WMoS4, nanosheet, keeping the WMoSe4 lattice by PBEsol → CBM depth below vacuum 4.66 eV
AuSiAs in F-43m, No. 216 by MACE-MPA-0 (machine-learned potential) → formation energy per atom 0.25 eV/atom
WMoO4 in P-6m2, No. 187 by LDA → volume 11.0 Å3/atom
gadolinium scandate in P3m1, No. 156 by LDA → max. atomic spin moment ms 6.873 Bohr magnetons
epsilon-indium sulfide by PBE0@PBE → calculated lowest direct bandgap 1.959 eV; vs measured: In2S3 (β, I41/amd): smallest direct gap = 2.0 eV (300 K, optical)
In5GaPAs5 in P3m1, No. 156, (0001) biaxial strain, ε = +1.5% by PBEsol (remark: doubtful: the gap is so narrow that the bands may be crossed or inverted) → calculated lowest direct bandgap 0.050 eV
YAl4N5 in I4/mmm, No. 139 by PET-OMat-S (machine-learned potential) → formation energy per atom -1.12 eV/atom
D022-TiGa3, -3% axial strain in the [110] direction by PBE → volume 15.6 Å3/atom; vs measured: unstrained TiGa3 (I4/mmm): volume = 15.75 Å³/atom (diffraction)